Calculated properties

At the LDA (VWN) level, rhombohedral ScAlGa₂O₆ in R3 shows a theoretical min. direct gap of 3.752 eV. At the B3LYP level, trigonal YScInN₃ in P3m1 shows a theoretical min. direct gap of 3.617 eV. At the PBE0 level, Si2GeSn in Pmm2 shows a theoretical min. direct gap of 1.552 eV. According to HSE06@PBE, GeSi3 in Pmn21 (+0.75% biaxial strain in the (001) plane) has a theoretical min. direct gap of 1.066 eV. At the HSEsol level, monoclinic TiSiC₂ in Pm shows a theoretical min. direct gap of 2.008 eV. At the PBE level, tetragonal GeZrO₄ in P-4m2 shows a theoretical min. direct gap of 1.023 eV. At the LDA level, tetragonal LiCa₂LaTi₄O₁₂ in I4/mmm (at 4 gigapascals) shows a theoretical min. direct gap of 1.928 eV. According to PBEsol, wurtzite CuCl (+2% isotropic strain within the (0001) plane) has a theoretical min. direct gap of 0.393 eV. As measured, unstrained CuCl (zincblende, F-43m) has a band gap of 3.42 eV (4 K, exciton absorption series). According to PBEsol, a two-dimensional (2D) nanosheet of GeSnS₂Se₂ has a theoretical min. direct gap of 0.547 eV. At the GW (G0W0 from PBE) level, open-framework Si (Si24) in Cmcm (remark: doubtful: the step to a band edge, which was taken from another method's bands, may not hold here) shows a theoretical min. direct gap of 1.082 eV. Experiment gives Si (Cmcm) a smallest direct gap of 1.51 eV (single crystal, optical absorption). According to LAK, tetragonal Pb₃GeSe₄ in P4/mmm has a theoretical min. direct gap of 0.897 eV. According to PBEsol, orthorhombic Sr₃ZrHfTiO₉ in Amm2 (at 5 gigapascals) has a theoretical min. direct gap of 2.972 eV. According to GW (G0W0 from PBE), trigonal HfSSe in P3m1 (+2% (0001) biaxial strain, out-of-plane dimension fixed) has a theoretical min. direct gap of 2.551 eV. According to HSE06@PBE, hexagonal BN in P-6m2 has a theoretical min. direct gap of 5.832 eV. Measurements on BN (hexagonal (layered), P63/mmc) find a smallest direct gap of 6.42 eV (film, 300 K, photocurrent excitation spectroscopy). At the PBEsol level, tetragonal Cu₄TiS₄ in I-42m shows a theoretical min. direct gap of 1.719 eV. According to LDA, SnGeN2 in Ima2 (-0.75% biaxial strain in the (001) plane) has a theoretical min. direct gap of 1.572 eV. At the HSE06@PBE level, orthorhombic Ga₅AlP₆ in C222 (+2.4% (001) biaxial strain, out-of-plane dimension fixed) shows a theoretical min. direct gap of 2.194 eV. At the GW (G0W0 from PBEsol) level, tetragonal CaTiO₃ in P4mm shows a theoretical min. direct gap of 4.964 eV. In the lab, CaTiO3 (orthorhombic perovskite, Pnma) shows a smallest direct gap of 3.5 eV (Gamma-Gamma, approximate). According to GW (G0W0 from PBE), cubic K₂NaAsCl₆ in Fm-3m (at 2 gigapascals) has a theoretical min. direct gap of 5.132 eV. At the PBE0@PBE level, hexagonal WN₂ in P6₃/mmc (uniaxial strain ∥ [0001]: +2.4%) shows a theoretical min. direct gap of 3.072 eV. According to HSE06@PBE, LaYO3 in P3m1 (+2% uniaxial strain along [0001]) (remark: doubtful) has a theoretical min. direct gap of 5.986 eV. At the GW (G0W0 from PBE) level, rhombohedral SrMgSe₂ in R-3m shows a theoretical min. direct gap of 3.593 eV. According to PBE0@PBE, rhombohedral Ba₃WO₆ in R-3 (-0.8% isotropic strain within the (0001) plane) has a theoretical min. direct gap of 5.487 eV. At the r2SCAN level, rhombohedral Ba₄PdO₆ in R-3c (+0.8% isotropic strain within the (10-10) plane) shows a theoretical min. direct gap of 1.609 eV.